Computed values

| Crystal | Space group | Case | Functional | Remark | Result | experiment |
|---|---|---|---|---|---|---|
| Ca-Ga-Al compound CaGa2Al2 | P4/nmm, No. 129 | (100) face, 6.4 Å film | r²SCAN+rVV10 | - | density of states within about 0.2 eV of the Fermi energy 0.441 states/eV per atom | - |
| yttrium indium oxide Y4In2O | P21/m, No. 11 | - | DFT (PBEsol) | - | density of states within about 0.4 eV of the Fermi energy 0.705 states/eV per atom | - |
| Ca-Sn-Bi compound CaSn2Bi2 | R-3m, No. 166 | - | PET-OMAD-S (machine-learned potential) | - | atomic volume 31.5 Å³ per atom | - |
| InSe3 | P1 | Bi substituting for Se (site 6 of 6), 4.17% Bi | r²SCAN+D3(BJ) | - | a 4.087 Å; lattice parameter b 7.074 Å; c-axis lattice parameter 8.958 Å; average bond length at the dopant site (2 nearest neighbors) 2.714 Å; relative change in mean atomic volume 1.031 % | - |
| Hf-Nb-Al compound Hf3NbAl8 | R3m, No. 160 | neutral V_Al defect (site 2 of 4), 48-atom cell | r2SCAN meta-GGA | - | density of states within about 0.4 eV of the Fermi energy 0.331 states/eV per atom | - |
| manganese gold carbide Mn2AuC | R-3m, No. 166 | (11-20) face, 4.3 Å film | HSE03 | - | net spin moment 1.76 μ_B/atom | - |
| tungsten molybdenum sulfide WMo2S6 | - | atomically thin sheet | TPSS | - | CBM depth below vacuum 4.33 eV | - |
| HfSn3S7Se | R3m, No. 160 | neutral V_S defect (site 1 of 3), 24-atom cell, from the pure elements | HSE06 hybrid DFT | doubtful: it includes the strain energy of another functional's geometry | formation enthalpy 1.57 eV | - |
| yttrium scandium aluminum nitride YSc4AlN6 | P3m1, No. 156 | neutral V_Y defect, 48-atom cell | OFR2 | doubtful: the moment doesn't fit the electron count, so bands are partly filled on this k-mesh | calculated largest eigenvalue gap in the neighborhood of the Fermi level 0.491 eV; calculated energy separation between the highest filled and lowest empty states 0.000 eV | - |
| ordered LaP0.5As0.5(11-20) surface | R-3m, No. 166 | 8.5 Å film | r2SCAN meta-GGA | - | CBM depth below vacuum 3.05 eV | - |
| Zr-Ir compound Zr3Ir | I-42m, No. 121 | (101) face, 12.5 Å film | HSE06 hybrid DFT | - | calculated band gap 0.00 eV | bulk Zr3Ir (I-42m): band gap = 0 eV (a metal, no gap) |
| Ga2AlBAs4(010) surface | Cm, No. 8 | 7.7 Å film | r2SCAN meta-GGA | - | CBM depth below vacuum 4.24 eV | - |